Formula	Space group	Case	Method	Remark	Result	measured
Ru₃Ir intermetallic	P6₃/mmc, No. 194	(101̄0) slab	r2SCAN	-	work function Φ 4.88 eV	-
monoclinic lithium zirconate	-	-	HSE06	-	calculated minimum direct band gap 5.60 eV; ρ_calc 4.20 g/cm³; energy relative to competing phases 9 meV per atom	smallest direct gap 5.5 eV (powder, UV-vis diffuse reflectance), density 4.15 g/cm³ (298 K, theoretical density)
Hf₄Bi₃Te (hafnium bismuth telluride)	Pmmn, No. 59	-	r2SCAN+D4	-	K0 42 GPa	-
W11Mo5	Pm	interstitial P	r2SCAN	-	E_bind (single P interstitial) -4.63 eV; excess volume of the cell with one added P atom over the pristine cell 18.8 Å³; ΔM_tot of the cell on adding one P atom 0.00 μB	-
WGe₂ (tungsten digermanide)	Pnma, No. 62	-	r2SCANh	-	total magnetic moment per atom 0.00 Bohr magnetons per atom	-
Sr₃AlAs₃ (strontium aluminum arsenide)	Cmce, No. 64	-	HSE06	-	calculated minimum direct band gap 1.60 eV	-
LaPdIn₂ intermetallic	Cmcm, No. 63	-	r2SCAN	-	K0 77 GPa	-
MgTi₂O₁₀P₂	P2₁/c, No. 14	-	HSE06	-	calculated bandgap energy 5.08 eV	band gap 3.37 eV (powder, diffuse reflectance)
Ti6GeN	R-3m	-	r2SCAN	-	volume 15.2 Å^3/atom	-
Sr₂PtZn₃ intermetallic	Fmmm, No. 69	-	r2SCAN	-	mean formation energy of a set of vacancies 0.98 eV	-
CaPbO₃ (calcium metaplumbate)	P1̄, No. 2	(111) slab	r2SCAN	-	E_vac − E_VBM 6.59 eV	-
PuNbO₄ (plutonium niobium oxide)	C2/c, No. 15	-	r2SCAN	-	degree of elongation of the equilibrium particle shape 1.15; Wulff shape flatness 1.361; proportion of the equilibrium particle surface occupied by the dominant facet type 27 %; ⟨γ⟩_Wulff 0.94 J m⁻²; formation energy of a 5-nanometer particle -3.166 eV/atom; particle sphericity from the Wulff construction 0.91	-
SrZn₂O₃ (strontium zinc oxide)	Immm, No. 71	-	r2SCAN	without LO-TO splitting	highest-frequency Γ mode without LO–TO splitting 585 cm-1	-
anglesite (PbSO4)	Pnma	-	r2SCAN+rVV10	-	volume 13.0 Å^3/atom	-
Ca₅TiSn₄B₁₀O₃₀	P1̄, No. 2	-	r2SCAN	-	volume 10.9 Å^3/atom	-
orthorhombic barium metaniobate	C222₁, No. 20	(021) slab	r2SCAN	-	E_surf 1.00 J m⁻²	-
Sr₃SbBO₃	P6₃/mmc, No. 194	-	r2SCAN	-	ρ_calc 4.35 g/cm³; energy relative to competing phases -56 meV per atom; energy of cohesion 5.42 eV/atom	-
WTa₇Ba₈O₁₆N₈	P4mm, No. 99	-	r2SCANh	-	heat of formation -2.56 eV/atom	-
ScHf2Sn	Cmcm	-	r2SCAN+rVV10	42% if the elements aren't told apart	proportion of the equilibrium particle surface occupied by the dominant facet type 27.7 %	-
Y₄Zr₃O₁₂ (yttrium zirconium oxide)	P1̄, No. 2	Va_O× defect, O-rich	HSE06	-	ΔEf 6.42 eV	-
Ca₅Au₂Sb (calcium gold antimonide)	I4/mcm, No. 140	-	r2SCAN+rVV10	-	ρ_calc 5.23 g/cm³; energy relative to competing phases 26 meV per atom; energy of cohesion 3.51 eV/atom; density of states at the Fermi level 0.49 per eV per atom	-
Cu₂MgSnTe₄ (copper magnesium tin telluride)	I4̄2m, No. 121	(001) slab	the study of adsorption in HSE06 (starting from r2SCAN+rVV10's structures)	at this coverage	DFT-HSE06 adsorption energy of atomic hydrogen 1.20 eV	-
Sr23MgHf4O32	Cmmm	-	r2SCAN	-	total magnetic moment per atom 0.00 Bohr magnetons per atom	-
MgLa₂O₂Se₂	P4̄m2, No. 115	-	DD-RSH-CAM with spin-orbit coupling	-	calculated bandgap energy 4.09 eV	-